First-principles data

compound & symmetry & measured & theory & remark & average volume per atom [Å3/atom] \\
\hline
SrPtAs$_{2}$ & Cmcm, No. 63 & - & r2SCAN & - & 22 \\
Ga$_{4}$NbVP$_{2}$O$_{16}$ & I$\bar{4}$, No. 82 & - & HSE06 & - & 18 \\
VZnCd$_{2}$Ga$_{3}$ & C2/m, No. 12 & - & HSEsol & - & 17 \\
SrCa$_{3}$Sn$_{2}$O$_{8}$ & Amm2, No. 38 & - & HSE06 & - & 14 \\
WMn$_{2}$Ga & P4/mmm, No. 123 & - & r2SCAN & doubtful & 14 \\
Ni3Si & I4/mmm & - & MACE-MPA-0 (machine-learned potential) & - & 11 \\
NaTl$_{2}$CrCl$_{6}$ & P$\bar{3}$m1, No. 164 & - & PET-OMat-S (machine-learned potential) & - & 30 \\
RbLiO & Pnma, No. 62 & volume 17.11 Å³/atom (diffraction) & r2SCAN & - & 17 \\
Au$_{4}$Ag$_{2}$LiCd$_{2}$ & Cm, No. 8 & - & PBEsol & - & 17 \\
Zr$_{4}$CuAs & P4/mcc, No. 124 & - & PBEsol & - & 19 \\
ε-indium monoselenide & P$\bar{6}$m2, No. 187 & - & rev-vdW-DF2 & - & 30 \\
ScPdP & Pnma, No. 62 & - & r2SCAN & - & 16 \\
ScNbN2 & P63/mmc & - & r2SCAN & - & 11 \\
ordered Hg$_{0.4}$Zn$_{0.6}$Te & R3m, No. 160 & - & r2SCAN & - & 31 \\
AgPS & Pnma, No. 62 & - & HSE06 & - & 21 \\
Cd2Zn2S3Se & P3m1 & - & MACE-MPA-0 (machine-learned potential) & - & 24 \\
KNaBeGeCl6 & R3 & - & HSE06 & - & 29 \\
Sr$_{2}$MgZnBi$_{4}$ & I$\bar{4}$m2, No. 119 & - & PBEsol & - & 30 \\
TiMo$_{2}$Al$_{2}$ & P4/mbm, No. 127 & - & r²SCAN+SOC & - & 15 \\
Cs2NaFeCl6 double perovskite & Fm-3m & volume 27.64 Å³/atom (300 K, diffraction) & r2SCAN & - & 28 \\
Mo$_{3}$AsP$_{2}$ & R32, No. 155 & - & PBEsol & - & 15 \\
Fr2ThI6 & P-3m1 & - & r2SCAN & - & 50 \\
KTlAu$_{2}$Te$_{2}$ & P$\bar{3}$m1, No. 164 & - & PBEsol & - & 30 \\
Nb$_{6}$Mo$_{5}$Al & Immm, No. 71 & - & r2SCAN & - & 17 \\
BaSrRu2O6 & P63/mmc & - & PBEsol & - & 13 \\
CaMgCu & Pbcm & - & PBEsol & - & 22 \\
Hf3Ru4Al & Pmmm & - & LDA & - & 15 \\
Ba2Cu4Zn5 & C2/m & - & r2SCAN & - & 20 \\
GaPTe$_{2}$Se$_{2}$ & P1, No. 1 & - & MACE-MPA-0 (machine-learned potential) & - & 31 \\
rock-salt uranium antimonide & - & volume 29.45 Å³/atom (diffraction) & r2SCAN & - & 32 \\
HfNbWC$_{3}$ & P3m1, No. 156 & - & r²SCAN+D3(BJ) & - & 11 \\
Pt$_{4}$Ni & I4/m, No. 87 & - & r2SCAN & - & 15 \\